Pb₂BiSb₃O₆S₆ (#1) | r2SCAN | density 6.047 g/cm³ | mean distance to the nearest neighbour 2.222 Å | lattice constant a 5.967 Å | lattice constant b 8.121 Å | lattice constant c 8.295 Å | mean distance from Sb to its 3 nearest neighbours 2.034 Å
PbCaO₂ (#51), (100) face, t_film = 7.4 Å | RPBE+D3 | theoretical band gap 1.49 eV
L12 LaSn₃ (#221) | WC (remark: doubtful: the average over energy may be far from the value at the Fermi level itself, and can even change the other way) | density of states within about 0.4 eV of the Fermi level 0.586 states/eV per atom
WMoGe2Si2 (P4mm), Re substituting for W, 1 in 4 | PBEsol | density of states within about 0.4 eV of the Fermi level 0.193 states/eV per atom
B₄N₃As (#25), Ge(B) defect (next to 4 N), x_Ge = 12.5% | r2SCAN | lattice constant a 2.946 Å | lattice constant b 5.715 Å | lattice constant c 4.045 Å | mean distance from the doped site to its 4 nearest neighbours 1.995 Å | change in volume per atom 11.44 %
bulk Janus 2H-MoSSe | PBE+D3(BJ) | theoretical widest gap near the Fermi level 0.688 eV | theoretical gap between filled and empty levels 0.688 eV [experiment: MoSSe (Janus 1H monolayer, P3m1): optical gap = 1.75 eV (monolayer, 77 K, photoluminescence)]
Ga₂GeSiO₇ (#8), (010) face, t_film = 4.1 Å | HSE06@PBE | ionization potential 7.69 eV
Sc₆Se₃Te₄S₂, 2D sheet | HSE03 | theoretical band gap 1.52 eV
ordered Sc₀.₆In₀.₄N (#12), (100) face, t_film = 13.8 Å | PBEsol | work function 5.12 eV
1T-PtSe2 (P-3m1), sheet, 2 layers | LDA | electron affinity 4.82 eV
MnAu₂Al (#225), (110) face, t_film = 9.0 Å | RPBE | net magnetic moment 1.04 μB per atom
CoPtCu₆ (#123) | PBE (remark: doubtful) | density of states within about 0.4 eV of the Fermi level 0.728 states/eV per atom | spin polarisation near the Fermi level -53.64 %
α-GeTe (#160) | PBEsol | bulk modulus 42 GPa [experiment: bulk modulus = 36.7 GPa (resonant ultrasound spectroscopy at room temperature)]
CsRbAgSbCl₆ (#216) | r2SCAN | lattice constant a 10.66 Å
HfWN₂ (#187) | PBE | lattice constant a 2.947 Å | lattice constant c 5.901 Å | density 14.61 g/cm³ | mean distance to the nearest neighbour 2.211 Å | shortest distance between two atoms 2.167 Å
CuPt-ordered Ga₀.₅Al₀.₅As (#160), (11-20) face, t_film = 8.0 Å | PBEsol | ionization potential 5.21 eV